First-principles data

compound & symmetry & measured & functional & result \\
\hline
rock-salt magnesium telluride & - & MgTe (F-43m): band gap 3.6 eV; MgTe (phase not stated): density 3.86 g/cm³ & HSEsol & computed minimum direct energy gap 3.15 eV; computed band gap including spin-orbit coupling 0.77 eV; crystal density 4.92 g/cm^3; energy relative to the most stable decomposition products 28 meV/atom \\
tetragonal Sn$_{2}$Cu$_{2}$CaTe$_{4}$ & I$\bar{4}$m2, #119 & - & hybrid DFT (HSE06) & computed minimum direct energy gap 0.28 eV \\
orthorhombic Zn$_{2}$MgO$_{3}$ & Imm2, #44 & Zn2MgO3 (alloy, P63mc): band gap 3.99 eV (film, optical transmission) & hybrid DFT (HSE06) & computed minimum direct energy gap 3.21 eV \\
Li4MoO5 & I4 & - & r²SCAN+U & computed minimum direct energy gap 3.37 eV \\
Cs2HgGeTe4 & Fddd & - & r²SCAN+rVV10 & computed minimum direct energy gap 0.87 eV \\
LaPaO4 & P4/mmm & - & hybrid DFT (HSE06) & computed minimum direct energy gap 4.12 eV; crystal density 8.69 g/cm^3; energy relative to the most stable decomposition products 45 meV/atom \\
tetragonal Sr$_{8}$As$_{5}$Br & I$\bar{4}$, #82 & - & hybrid DFT (HSE06) & computed minimum direct energy gap 1.89 eV \\
Pb6UO12 & R3 & - & hybrid DFT (HSE06) & computed minimum direct energy gap 1.82 eV; computed band gap including spin-orbit coupling 1.74 eV \\
orthorhombic CuSbTeSe & Pnma, #62 & - & hybrid DFT (HSE06) & computed minimum direct energy gap 1.29 eV \\
monoclinic Al$_{4}$AgNaK$_{2}$S$_{8}$ & P2$_{1}$/c, #14 & - & hybrid DFT (HSE06) & computed minimum direct energy gap 3.87 eV \\
orthorhombic CuGd$_{2}$CsS$_{4}$ & Cmcm, #63 & - & hybrid DFT (HSE06) & computed minimum direct energy gap 1.97 eV \\
tetragonal CdAg$_{2}$SiTe$_{4}$ & I$\bar{4}$, #82 & - & hybrid DFT (HSE06) & computed minimum direct energy gap 1.44 eV \\